First-principles data

(11-20)-oriented AlB2-type scandium diboride surface, 10.9 Å film
functional: BLYP
vacuum work function: 3.14 eV
lab value: work function = 5 eV (single crystal, (11-20) face, synchrotron X-ray photoemission)

ScAgGe (P31m), neutral Ag-on-Ge antisite (next to 3 Ag and 6 Sc), 27-atom cell
functional: r2SCAN
mean outward relaxation of the nearest neighbours around the defect: 0.036 Å
greatest distance moved by any host atom: 0.083 Å

1T-titanium(IV) selenide (P-3m1), isolated sheet, 1 layer
functional: MACE-MPA-0 (machine-learned potential)
remark: doubtful: it includes the strain energy of another functional's geometry
ΔH_f: -1.11 eV per atom

Cu3NbSe3S (R3m), neutral vacant Nb site, 32-atom cell
functional: PW91
total magnetic moment per cell: 0.997 μB
max. atomic spin moment m_s: 0.108 μB

Cs4SnPbCl12 (P4/mmm)
functional: PBEsol
V/N: 30.9 Å³ per atom

Bi3SbTe6 (Cm)
functional: HSE06+D3(BJ)
calculated E_g^dir: 0.437 eV

ordered In0.5Ga0.5As (P3m1), neutral vacant As site (next to 1 Ga and 3 In), 36-atom cell
functional: r2SCAN
mean outward relaxation of the nearest neighbours around the defect: -0.214 Å
greatest distance moved by any host atom: 0.494 Å

diamond cubic Si (Fd-3m), (001) surface, 10.9 Å film, hydrogen-capped
functional: HSE06
calculated E_gap: 1.85 eV
lab value: bulk Si (cubic, Fd-3m): band gap = 1.12 eV (298 K)

Hf2CSn MAX phase, neutral vacant Hf site, 32-atom cell
functional: PBEsol
mean outward relaxation of the nearest neighbours around the defect: 0.094 Å
greatest distance moved by any host atom: 0.094 Å

ordered Ge0.75Si0.25O2 (C2), Al substituting for Ge (site 2 of 2), 1 in 6
functional: PBE
total magnetic moment per cell: 1 μB
max. atomic spin moment m_s: 0.216 μB

thortveitite-type YPS, neutral vacant O site (site 2 of 3), 33-atom cell
functional: PBE
mean outward relaxation of the nearest neighbours around the defect: -0.297 Å
greatest distance moved by any host atom: 0.298 Å

Hf3ZrSi4Se4 (I4mm)
functional: LDA
remark: doubtful: it includes the strain energy of another functional's geometry
ΔH_f: -1.12 eV per atom